With SevenNet-0 (machine-learned potential), we obtain for CrTiHfN₃ [P3m1, No. 156] (+1% (0001) biaxial strain) a volume of 10.3 Å³/atom. Calculations on Zr2TlC [P63/mmc] (+3% biaxial strain in the (11-20) plane, other dimensions held) with PET-OMAD-S (machine-learned potential) yield a strain energy per atom of 25.37 meV/atom and a mean biaxial stress (tension positive) of 7.026 GPa. Calculations on 8H-silicon carbide ((0001) biaxial strain, ε∥ = +1.6%, ε⊥ = 0) with PBE yield a calculated band-gap energy of 1.72 eV. Measurements on unstrained SiC (8H, P63mc) find a band gap of 2.86 eV (indirect, exciton gap). With PBE, we obtain for ordered PtGe₀.₁₂₅Si₀.₈₇₅ [Cm, No. 8] (+1% (010) biaxial strain) a distance from Ge to its farthest first-shell neighbor of 2.942 angstrom and a strain component in the direction normal to (010) of -1.106 %. Calculations on IrCo₂NiAl₄ [P4/mmm, No. 123] with LDA (remark: doubtful: it includes the strain energy of another functional's geometry) yield an E_form of -0.72 eV/atom. Calculations on Pd₃Cu₃Ge₂ [R3̄m, No. 166] (at 4 GPa) with r2SCAN yield an a of 4.182 angstrom, a unit cell dimension c of 21.12 angstrom, a volumetric mass density of 10.20 g/cm^3, an average nearest-neighbour interatomic distance of 2.539 angstrom and an average distance from the Ge site to its 14 nearest neighbors of 2.761 angstrom. With SevenNet-0+D3(BJ) (machine-learned potential), we obtain for alpha-Cs3Sb2Cl9 [P321] (-2.25% biaxial strain in the (11-20) plane) a volume of 32.9 Å³/atom. In experiments on unstrained Cs3Sb2Cl9 (P321), the volume is 33.68 Å³/atom (diffraction). Calculations on rock-salt lithium bromide [Fm3̄m, No. 225] with PBE yield a low-frequency dielectric constant of 17.6. In experiments on LiBr (Fm-3m), the static permittivity is 13.33. With LDA, we obtain for Ge2Sc2S5 [P-3m1] a volume of 19.6 Å³/atom. With AM05, we obtain for Ru₂Co₂NiSi₁₀ [R3m, No. 160] (uniaxial strain ε = +1.5% along [0001]) a calculated band-gap energy of 0.00 eV. Calculations on Ba₂Bi₂O₂Se₃ [C2/m, No. 12] with PBEsol (remark: doubtful) yield a hole effective mass (harmonic mean over directions) of 0.561 mₑ. With MACE-MPA-0 (machine-learned potential), we obtain for RbScFeN₂ [P4̄m2, No. 115] (remark: not the ground state) a volume of 19.7 Å³/atom. With MACE-MPA-0 (machine-learned potential), we obtain for FeNi₂ [I4/mmm, No. 139] an E_form of -0.05 eV/atom. Calculations on SrLa₃As₃S [P6̄m2, No. 187] with PBEsol yield a lowest optical phonon frequency at Γ (imaginary shown as negative) of 25.06 cm^-1. With PBEsol, we obtain for a sheet of GeS a hole effective mass (harmonic mean over directions) of 0.189 mₑ and an average in-plane Young's modulus Y2D of 36.05 N/m. Calculations on half-Heusler titanium cobalt antimonide [F4̄3m, No. 216] (uniaxial strain ε = +2.4% along [110]) with LDA yield a volume of 16.3 Å³/atom.